DFT results

crystal & space group & theory & calculated energy gap [eV] & observed \\
\hline
orthorhombic Rb₂MoO₂F₄ & Ama2 & HSE & 5.12 & - \\
Mn & R3c, #161 & r²SCAN & 0.00 & Mn (P4132): band gap 0 eV (a metal, no gap) \\
LaMnInS3 & P21/m & HSE & 2.38 & - \\
MgCsAsS$_3$ & P2$_1$/m, #11 & r2SCAN+rVV10 & 1.53 & - \\